Calculated properties

| crystal | symmetry | case | functional | remark | result | observed |
|---|---|---|---|---|---|---|
| Sc₃Te₂S₂ | C2/m, No. 12 | - | r2SCAN+rVV10 | - | magnetic moment 0.00 μB/atom | - |
| Ag₂InGaO₄ | P3̄m1, No. 164 | neutral O monovacancy (VO) | r2SCAN meta-GGA | - | change in total cell magnetization due to one vacancy 0.00 μ_B | - |
| Pt₅Zn₆(1 0 1) surface | Immm, No. 71 | - | r2SCAN meta-GGA | - | WF 4.51 eV | - |
| Ag₂HgSnTe₂S₂ | C2, No. 5 | - | r2SCAN+rVV10 | - | E_f -0.20 eV per atom | - |
| Ir3AsSe7 | R3 | (02-21) surface | r2SCAN+rVV10 | may be polar | surface energy 1.33 J m-2 | - |
| Ho₄Mg₃Ni₂ | P2/m, No. 10 | - | r2SCAN meta-GGA | - | crystallographic density D_x 6.71 g cm⁻³; formation energy ΔE_cp relative to the most competing phases -5 meV per atom; density of states at the Fermi energy 0.66 per eV per atom | - |
| Ba₂LaCu₄O₈ | Cmmm, No. 65 | - | r2SCAN meta-GGA | - | largest local moment 0.49 μ_B; saturation magnetic polarisation J_s 0.00 T; absolute value of the spin polarization at E_F 0.00 %; lowest energy among non-FM spin configurations, referenced to FM -43.4 meV per magnetic atom | - |
| Hf₈O₁₅ | P1, No. 1 | spin-unpolarized | r2SCAN meta-GGA | - | E_f -3.67 eV per atom | - |
| AgAlP2Se6 | C2 | (001) surface | the study of adsorption in HSE06 (starting from r2SCAN+rVV10's structures) | - | adsorption energy E_ads of CO calculated with the HSE06 hybrid functional 0.01 eV | - |
| GeSb₂Te₄ | R3m, No. 160 | - | HSE06+D3 | - | calculated electronic band gap 0.20 eV | - |
| RuSbS | P2₁/c, No. 14 | - | r2SCAN meta-GGA | - | crystallographic density D_x 7.63 g cm⁻³; formation energy ΔE_cp relative to the most competing phases -40 meV per atom; cohesive energy E_c 4.47 eV per atom | density = 7.76 g/cm³ (arsenopyrite type, 298 K, X-ray density) |
| Li₅SbO₅ | C2/m, No. 12 | - | r2SCAN+rVV10 | - | crystallographic density D_x 3.64 g cm⁻³; formation energy ΔE_cp relative to the most competing phases 32 meV per atom; cohesive energy E_c 4.33 eV per atom | - |
| NaGdS₂ | R3̄m, No. 166 | - | PBEsol, at the ground state's structure | - | estimated depth of the Ce³⁺ 5d level below the conduction band edge 0.17 eV | - |
| Sr3GaN3 | P63/m | - | r2SCAN meta-GGA | - | volume per atom 19.2 Å^3/atom | volume = 19.25 Å³/atom (235 K, diffraction) |
| Ti₈N₅(0 0 1) surface | P4̄m2, No. 115 | - | r2SCAN meta-GGA | - | r²SCAN adsorption energy E_ads of molecularly adsorbed H₂ -0.34 eV | - |
| Ni₁₂Pt₂Si₇ | P6̄, No. 174 | neutral Pt monovacancy (VPt) | r2SCAN meta-GGA | - | change in total cell magnetization due to one vacancy 0.00 μ_B | - |